Simulation summary

hybrid DFT (HSE06) predicts that FeMn2O3 in Ibam has a V/N of 13.3 Å^3/atom.
DFT (r2SCAN) gives WIn2O3 in P-1 an E_f of -1.54 eV atom⁻¹.
DFT (r2SCAN) gives BaMn3S4 in P3121 a V/N of 24.1 Å^3/atom.
DFT (r2SCAN) gives Al2CoMn5Ta4 in C2/m a noncollinear stabilization energy relative to the most stable collinear configuration of 0.0 meV per magnetic atom, a noncollinear stabilization energy with the crystal structure held fixed of 0.0 meV per magnetic atom, a stabilisation energy of non-coplanar magnetic order with respect to the lowest-energy planar or collinear order of 0.0 meV per magnetic atom, an E(trial's own order) − E(lowest order found, collinear or not) of 0.0 meV per magnetic atom, a net moment per magnetic atom from an unconstrained noncollinear calculation of 0.52 μB and a magnetisation with non-collinear order allowed of 0.21 T.
DFT (r2SCAN) gives Al4PtGe5 in Cmcm a ρ of 5.33 g/cm3, an E_hull (compound itself excluded from the hull) of 20 meV per atom, a cohesive energy (E_coh) of 4.23 eV atom⁻¹ and a density of states at the Fermi level of 0.22 per eV per atom.
DFT (r2SCAN) predicts that NbAgSrO4 in Pc has a net spin moment of 0.00 Bohr magnetons per atom.
DFT (r2SCAN) gives V2Ti4Sr5KN12 in P4mm a V/N of 14.3 Å^3/atom.
DFT (r2SCAN) gives orthorhombic perovskite barium zirconium sulfide a shear modulus G of 31 GPa and an E of 77 GPa. Measurements on BaZrS3 (Pnma) find a Young's modulus of 84.2 GPa (single crystal, nanoindentation).
DFT (r2SCAN) gives BiIr5 in P4/nmm an E_f of 0.05 eV atom⁻¹.
DFT (r2SCAN) predicts that CrMoTi2B8 in R3m has a shear modulus G of 248 GPa and an E of 566 GPa.
r²SCAN+U predicts that V3O4 in C2/c has an E_f of -2.39 eV atom⁻¹.
hybrid DFT (HSE06) predicts that Al2GeO5 in Cmcm has an E_f of -2.57 eV atom⁻¹.
DFT (r2SCAN) predicts that Ta4Ge in Pnnm has a net spin moment of 0.00 Bohr magnetons per atom.
DFT (r2SCAN) predicts that ZrMg2O3 in I-4m2 has a ρ of 4.85 g/cm3, an E_hull (compound itself excluded from the hull) of 59 meV per atom, a cohesive energy (E_coh) of 5.83 eV atom⁻¹ and a density of states at the Fermi level of 0.11 per eV per atom.
DFT (r2SCAN) predicts that MAX-phase chromium aluminum carbide has a net spin moment of 0.00 Bohr magnetons per atom.
PBEsol+DMFT at 600 K with a fixed double counting predicts that Pd6CoB3 in P6_3mc (double counting: fixed, bands: pbesol, kelvin: 600) has a percentage of magnetic-ion-derived states at the poorer edge of the DMFT gap E_g, reported as 0 if E_g is zero or set by a wide band of 0.00 %.
DFT (r2SCAN) gives Mn4CN in P-6m2 a shear modulus G of 84 GPa and an E of 198 GPa.
DFT (r2SCAN) predicts that Hf2PdO6 in Pbcn has an E_f of -2.58 eV atom⁻¹.
hybrid DFT (HSE06) predicts that mercury(II) fluoride in Cmce has a calculated direct band gap of 2.78 eV.
DFT (r2SCAN) predicts that Zn2WO5 in Pc has a V/N of 12.0 Å^3/atom.
DFT (r2SCAN) predicts that ZrPdCa2O6 in R-3 has a ρ of 5.07 g/cm3, an E_hull (compound itself excluded from the hull) of 41 meV per atom and a cohesive energy (E_coh) of 5.70 eV atom⁻¹.
DFT (r2SCAN) gives Si3BN5 in R-3 an E_hull (compound itself excluded from the hull) of 127 meV per atom and a cohesive energy (E_coh) of 6.08 eV atom⁻¹.
DFT (r2SCAN) gives FeMnCuO3 in P2_1/m a ρ of 5.47 g/cm3, an E_hull (compound itself excluded from the hull) of 111 meV per atom and a cohesive energy (E_coh) of 4.84 eV atom⁻¹.
r²SCAN+DMFT at 600 K with a fixed double counting, paramagnetic predicts that Co3Mn2VB3 in Pmma (double counting: fixed, bands: r2scan, kelvin: 600) has a paramagnetic DMFT band gap of 0.0 eV, a long-lived local magnetic moment (DMFT) of 1.58 μB and a DMFT local moment μ_loc (instantaneous) of 2.44 μB.